First-principles data

With r2SCAN+rVV10, we obtain for rhombohedral Bi<sub>2</sub>GeTe<sub>4</sub>(10-17) surface (R3m, No. 160) (remark: may be polar) a specific surface energy of 0.4 J/m^2.

With r2SCAN, we obtain for the (111) surface of Zr6Ru7Al16 (Fm-3m) a specific surface energy of 1.9 J/m^2.

With r2SCAN, we obtain for tetragonal FeRh<sub>4</sub>Ge<sub>2</sub> (I4/mmm, No. 139) (remark: the magnetic order is undecided) a highest magnetic moment on any atom of 3.40 Bohr magnetons, a saturation magnetization of 0.50 T, a spin polarization ratio at the Fermi energy (absolute value) of 34 % and a ferromagnetic stabilization energy relative to the lowest competing magnetic order of 2 meV per magnetic atom.

With r2SCAN, we obtain for tetragonal Ba<sub>2</sub>Al<sub>7</sub>Si(100) surface (P-4m2, No. 115) a specific surface energy of 0.8 J/m^2.

Calculations on NaYIrO4 (Pnma) with r2SCAN yield a shear modulus of 68 GPa and a modulus of elasticity of 179 GPa.

With r2SCAN, we obtain for NiIrSi2 (Pmc21) a magnetic moment per atom of 0.0 μB per atom.

With r2SCAN, we obtain for tetragonal TaNb<sub>4</sub>W<sub>4</sub> (I4/mmm, No. 139) a mass density of 14.03 g/cc, a formation energy ΔE<sub>cp</sub> relative to the most competing phases of 9 meV per atom, a cohesive energy of the solid of 7.34 eV per atom and a DOS at the Fermi level of 0.71 per eV per atom.

Calculations on monoclinic NaCaAlSi<sub>2</sub>O<sub>7</sub> (P2<sub>1</sub>, No. 4) with r2SCAN yield a magnetic moment per atom of 0.0 μB per atom.

With r2SCAN, we obtain for rhombohedral Ag<sub>8</sub>V<sub>7</sub>ReF<sub>48</sub> (R-3, No. 148) (remark: the magnetic order is undecided) a highest magnetic moment on any atom of 0.89 Bohr magnetons, a saturation magnetization of 0.03 T and a ferromagnetic stabilization energy relative to the lowest competing magnetic order of 0.0 meV per magnetic atom.

Calculations on Pd3Se4 (Fd-3m) with r2SCAN+rVV10 yield an atomic volume of 21 Å^3/atom.

With HSE06, we obtain for triclinic Ca<sub>2</sub>ZrTiGe<sub>2</sub>O<sub>10</sub> (P-1, No. 2) a computed min. direct gap of 5.08 eV and a computed fundamental gap including spin–orbit effects of 4.93 eV.

Calculations on Ra3Y(BO3)3 (R-3) with r2SCAN yield a mass density of 6.41 g/cc, a formation energy ΔE<sub>cp</sub> relative to the most competing phases of 7 meV per atom and a cohesive energy of the solid of 6.38 eV per atom.

Calculations on spinel magnesium manganite (I4<sub>1</sub>/amd, No. 141) with r2SCAN yield an atomic volume of 11 Å^3/atom. In experiments on MgMn2O4 (I41/amd), the volume is 10.88 Å³/atom (diffraction).

With r2SCAN, we obtain for orthorhombic Sc<sub>11</sub>Ga<sub>20</sub>TcO<sub>48</sub> (F222, No. 22) (no spin) a formation enthalpy of -2.6 eV per atom.

Calculations on orthorhombic Lu<sub>2</sub>ZrO<sub>5</sub> (Cmcm, No. 63) with r2SCAN yield an atomic volume of 15 Å^3/atom.

Calculations on the (211) surface of GdMnB4 (Pbam) with RPBE yield an E<sub>ads</sub>(N) from RPBE of -1.22 eV.

With HSE06 with spin-orbit coupling, we obtain for MgHg2CdTe4 (I-42m) a minimum direct gap minus fundamental gap from HSE06 with spin-orbit coupling of 0.00 eV and a SOC-induced band gap narrowing (HSE06) of 0.29 eV.

With r2SCAN, we obtain for Y2PdCu3 (Pmc21) (no spin) a computed VBM–CBM gap of 0.0 eV.

With r2SCAN, we obtain for monoclinic Zr<sub>5</sub>N<sub>6</sub> (C2/m, No. 12) an E<sub>surf</sub> for the lowest-energy termination of the most easily formed face in the N-rich limit of 1.30 J/m^2 and an electron work function for the energetically most favorable surface orientation and termination in the nitrogen-rich limit of 2.60 eV.

With r2SCAN, we obtain for tetragonal Y<sub>2</sub>Au<sub>2</sub>In (P4/mbm, No. 127) a mass density of 9.74 g/cc, a formation energy ΔE<sub>cp</sub> relative to the most competing phases of -9 meV per atom, a cohesive energy of the solid of 4.41 eV per atom and a DOS at the Fermi level of 0.63 per eV per atom.

Calculations on the (310) surface of CrGeO4 (I41md) with r2SCAN yield a specific surface energy of 1.2 J/m^2.

With r2SCAN, we obtain for orthorhombic NaLi<sub>2</sub>AsO<sub>4</sub>(230) surface (Pmn2<sub>1</sub>, No. 31) a specific surface energy of 0.5 J/m^2.

Calculations on cubic YbTh<sub>31</sub> (Pm-3m, No. 221) with PBEsol yield a formation enthalpy of 0.0 eV per atom.

Calculations on orthorhombic YScMn<sub>3</sub>FeGe<sub>4</sub> (Pmm2, No. 25) with r2SCAN yield a formation enthalpy of -0.5 eV per atom.

With r2SCAN, we obtain for the (001) surface of MgNi2Ge2 (Cmcm) (slab: large) a C adsorption energy (r2SCAN) of 2.64 eV.

Calculations on the point defect V<sub>Te</sub><sup>×</sup> in tetragonal LiAlGeTe<sub>4</sub> (I-4, No. 82) with r2SCAN+rVV10 yield a change in net spin moment caused by a single vacancy of 0.00 Bohr magnetons.

Calculations on orthorhombic LuZr<sub>5</sub>Ge<sub>4</sub>(131) surface (Amm2, No. 38) with the study of adsorption in HSE06+D4 (starting from r2SCAN's structures) yield an E<sub>ads</sub> of CO (HSE06+D4) of -3.048 eV.

Calculations on CaPbTe2 (I41/amd) with r2SCAN+rVV10 yield a formation enthalpy of -1.2 eV per atom.

Calculations on Na2CdSiO4 (Pc) with r2SCAN yield an atomic volume of 14 Å^3/atom.

With LDA, we obtain for monoclinic Zr<sub>2</sub>NiGe<sub>2</sub> (C2/m, No. 12) a shear modulus of 87 GPa and a modulus of elasticity of 222 GPa.

With RPBE, we obtain for hexagonal LaPt<sub>4</sub>Zn<sub>6</sub> (P-6m2, No. 187) (remark: −2.17 eV on another face) an E<sub>ads</sub>(Cl) from RPBE of -1.49 eV.

Calculations on rhombohedral BaGeF<sub>6</sub> (barium hexafluorogermanate) (R-3m, No. 166) with r2SCAN+U yield a magnetic moment per atom of 0.0 μB per atom.